DFT results

calcium hexafluorotitanate (CaTiF<sub>6</sub>) (Fm-3m, No. 225) by HSE06 -> average volume per atom 18 A^3/atom [measured: CaTiF6 (R-3m): volume = 16.99 Å³/atom (diffraction)]